Formula, Space group, System, Method, Remark, Result, experimental value
Ta3Sn, Pm-3n, at 8 GPa, DFT-PBEsol, -, atomic volume 18 Å³ per atom, Ta3Sn (Pm-3n) at ambient pressure: volume 18.36 Å³/atom (diffraction)
ordered SnS0.2Te0.8, Imm2, -, DFT (LDA), doubtful: it includes the strain energy of another functional's geometry, formation energy -0.3 eV/atom, -
Cu7Pb, I4/mmm, -, DFT-PBEsol, -, mass density 10.38 g/cm³; average nearest-neighbor distance 2.529 Å; cell parameter a 3.835 Å; c-axis length 14.19 Å; avg. 1NN shell distance (Cu site) 2.675 Å, -
Sc2AsSb, R-3m, -0.75% biaxial strain in the (10-10) plane, PET-OMAD-S (machine-learned potential), -, atomic volume 22 Å³ per atom, -
Ni5GaSe2, I4/mmm, -, DFT (LDA), -, N(E) within ~0.2 eV of EF 0.559 states/eV per atom, -
Ta4NbW5, P4/mmm, -, DFT-PBEsol, -, compression modulus 261 GPa, -
Co2P, Fm-3m, -, HSE12, -, computed band gap Eg 0.0 eV, -
YWO4, I41/a, at 12 GPa, DFT-r2SCAN, doubtful, shortest W–neighbor distance in the first coordination shell 1.860 Å; longest W–neighbour distance in the first coordination sphere 1.860 Å, -